## SrPtGa (P-6m2)
PET-OMAD-S (machine-learned potential) results
lowest zone-center optical phonon frequency (negative if imaginary): 76.96 1/cm

## orthorhombic BaSi₂ (Pnma), +1.6% equibiaxial strain in (010), other strain components zero
WC results
calculated smallest direct gap: 0.991 eV
expt.: BaSi2 (Pnma): smallest direct gap 1.39 eV (film, 500 nm, 295 K, direct absorption edge from photocurrent spectrum)

## tetragonal Au₂LiS₄Sb (I-4), at the lattice parameters of LiAg₂SbS₄
PET-OMat-S (machine-learned potential) results
remark: without LO-TO splitting
top zone-centre optical mode: 315 1/cm

## rhombohedral Lu₂O₆TiZn (R-3)
PBEsol results
compression modulus: 133 GPa